{"formula": "Pt2B", "sg": "P63/mmc, no. 194", "xc": "DFT (PBEsol)", "unit cell dimension a [angstrom]": 2.899, "cell length c [angstrom]": 10.342}
{"formula": "gamma-InSe", "sg": "R3m", "xc": "r2SCAN+rVV10", "cell volume per atom [Å³ per atom]": 29.4}
{"formula": "monoclinic KClO3", "xc": "PET-MAD (a learned potential that was trained on r2SCAN), at its own relaxed structure and not DFT's", "formation energy per atom [eV atom⁻¹]": -0.81, "measured": "formation enthalpy -93.5 kcal/mol (monoclinic, 298 K)"}
{"formula": "Ba3Dy2P4S16", "sg": "Pbcn, no. 60", "xc": "r2SCAN0", "unit cell dimension a [angstrom]": 19.248, "lattice constant b [angstrom]": 10.335, "cell length c [angstrom]": 12.678, "measured": "a = 19.112, b = 10.265, c = 12.602 Å (293 K, diffraction, on the paper's own axes)"}
{"formula": "CaTaO2N", "sg": "Pmc21, no. 26", "xc": "r2SCANh", "formation energy per atom [eV atom⁻¹]": -2.68}
{"formula": "L12 ScAl3", "sg": "Pm-3m", "xc": "MACE-MPA-0 (a learned potential that was trained on PBE), at its own relaxed structure and not DFT's", "formation energy per atom [eV atom⁻¹]": -0.45, "measured": "formation enthalpy -174 kJ/mol (L12 ordered cubic, 300 K)"}
{"formula": "double perovskite Ba2MgWO6", "sg": "Fm-3m", "xc": "BLYP", "remark": "of the electrons alone, at long wavelengths", "n": 2.09, "Δn": 0.000}
{"formula": "rutile-type FeF2", "xc": "OFR2", "formation energy per atom [eV atom⁻¹]": -1.97, "measured": "formation enthalpy -712 kJ/mol (298 K, thermochemical tables)"}
{"formula": "B2 CsI", "xc": "r2SCANh", "shear modulus (isotropic average) [GPa]": 7.25, "Young's modulus (isotropic average) [GPa]": 18.0, "ν (polycrystalline)": 0.244, "C11 [GPa]": 23.8, "C12 [GPa]": 5.7, "C13 [GPa]": 5.7, "measured": "shear modulus 7.37 GPa (CsCl type, 286 K, Hill average of single-crystal elastic constants, ultrasonic pulse), Young's modulus 18 GPa (cubic, 293 K, polycrystal average from single-crystal data), Poisson's ratio 0.27 (cubic, 293 K, polycrystalline average calculated from single-crystal elastic data), C11 24.5 GPa (CsCl type, single crystal, 298 K), C12 6.67 GPa (single crystal, 300 K)"}
{"formula": "EuGa2Se4", "sg": "Fddd, no. 70", "xc": "BLYP", "theoretical band gap Eg [eV]": 0.16}
{"formula": "orthorhombic ZnSb", "xc": "r2SCAN0", "Debye temperature [K]": 279, "measured": "Debye temperature 225 K (orthorhombic, 80 K)"}
{"formula": "α-Al2O3", "sg": "R-3c, no. 167", "xc": "SCAN", "shear modulus (isotropic average) [GPa]": 169, "Young's modulus (isotropic average) [GPa]": 417, "ν (polycrystalline)": 0.235, "C11 [GPa]": 512, "C12 [GPa]": 168, "C13 [GPa]": 122, "measured": "shear modulus 163.2 GPa (corundum, 298 K, isotropic average), Young's modulus 380 GPa (FP fiber), Poisson's ratio 0.22 (α), C11 497 GPa (corundum, 298 K), C12 159 GPa (α (sapphire), single crystal), C13 112.2 GPa (trigonal, single crystal, 300 K)"}
{"formula": "MoI2", "sg": "Cmce, no. 64", "xc": "DFT (r2SCAN)", "cohesive energy per atom [eV atom⁻¹]": 3.19}
{"formula": "rock-salt LiBr", "sg": "Fm-3m, no. 225", "xc": "PBE+D3", "remark": "of the electrons alone, at long wavelengths", "n": 1.88, "Δn": 0.000, "measured": "refractive index 1.784 (at 589.3 nm)"}
{"formula": "URu2Si2", "sg": "I4/mmm", "xc": "BEEF-vdW", "remark": "without LO-TO splitting", "ω_max(Γ) [cm-1]": 423, "measured": "highest zone-centre phonon 434 cm⁻¹ (body-centred tetragonal, single crystal, 300 K, Raman scattering)"}
{"formula": "scheelite LiLuF4", "xc": "AM05", "compression modulus [GPa]": 84, "measured": "bulk modulus 85 GPa (tetragonal I4_1/a, Birch-Murnaghan fit to experimental P-V data)"}